| crystal | space group | system | functional | remark | computed band gap [eV] | measured |
|---|---|---|---|---|---|---|
| BaAu₄Sb₂ | R3̄m, rhombohedral | - | RPBE+D3 | - | 0.0 | - |
| NbMoS₄ | P6̄m2, hexagonal | +1% biaxial strain in the (0001) plane | DFT (LDA) | - | 0.0 | - |
| Pb3Ti2ZrO9 | P4/mmm | - | DFT-PBE | - | 1.6 | - |
| PbSrZr₂O₆ | P4/mmm, tetragonal | - | DFT-PBE | - | 3.1 | - |
| InSnPBr | R3m | - | vdW-DF-cx | - | 0.0 | - |
| MoSeS | P-3m1 | +0.8% biaxial strain in the (0001) plane | LDA (VWN) | - | 0.4 | MoSeS (P3m1): optical gap 1.68 eV (film, 1 layer, photoluminescence) |
| ordered In₀.₂₅Ga₀.₂₅Al₀.₅Sb | Cm, monoclinic | +0.5% uniaxial strain along [001] | HSE06@PBE | - | 1.1 | - |
| Bi₂CoNiO₆ | P4mm, tetragonal | +2% uniaxial strain along [001] | rev-vdW-DF2 | - | 0.0 | - |
| ordered Ti₀.₇₅Zr₀.₂₅O₂ | Pmm2, orthorhombic | on the lattice of Hf3ZrO8 | HSEsol | - | 3.2 | - |
| Mn₃S₂Se | I4̄m2, tetragonal | no spin | revPBE | - | 0.0 | - |
| NaSbSeTe | P3m1, trigonal | - | DFT-PBE | doubtful: it relaxed to a cell whose proportions differ from the given one's by over 8% | 0.7 | - |
| Zr₄AlGe | P6̄m2, hexagonal | - | rSCAN | - | 0.0 | - |